With r²SCAN+rVV10, we obtain for Tl2InBr3 (No. 167) an atomic volume of 35.3 Å3/atom.
With r²SCAN+U, we obtain for K2NpBr2Cl4 (I4/mmm) an atomic volume of 32.5 Å3/atom.
With r2SCAN, we obtain for ZrSn(BO3)2 (No. 148) an atomic volume of 12.2 Å3/atom.
Calculations on NaCa2MnBr8 (P2/m) with r²SCAN+U+rVV10 yield an atomic volume of 29.9 Å3/atom.
As measured, ZrIr3 (Pm-3m) has a volume of 15.29 Å³/atom (diffraction). With r2SCAN, we obtain for L12 ZrIr3 (No. 221) an atomic volume of 15.5 Å3/atom.
With r2SCAN, we obtain for double perovskite Pr2MgIrO6 an atomic volume of 12.3 Å3/atom.
With r2SCAN, we obtain for La3Co4Ge4 (C2/m) an atomic volume of 19.9 Å3/atom.
Calculations on Cs3AgSn2Cl9 (No. 164) with r²SCAN+rVV10 yield an atomic volume of 30.4 Å3/atom.
With r2SCAN, we obtain for Zr5C3As2 (No. 166) an atomic volume of 15.8 Å3/atom.
Calculations on Mg2Pt2Al3 (C2/m) with r2SCAN yield an atomic volume of 17.1 Å3/atom.
With r2SCAN, we obtain for Ti8MoGa2 (No. 71) an atomic volume of 16.8 Å3/atom.
Calculations on ZnIn2 (No. 140) with r2SCAN yield an atomic volume of 22.1 Å3/atom.
With r²SCAN+rVV10, we obtain for Cs3SrCu2Br9 (No. 164) an atomic volume of 31.6 Å3/atom.
Calculations on LaCu10Ag (No. 47) with r2SCAN yield an atomic volume of 14.4 Å3/atom.
With r²SCAN+rVV10, we obtain for Pr5Bi3 (No. 193) an atomic volume of 32.5 Å3/atom.
Calculations on Th2Fe2Sn2C (No. 12) with r2SCAN yield an atomic volume of 20.8 Å3/atom.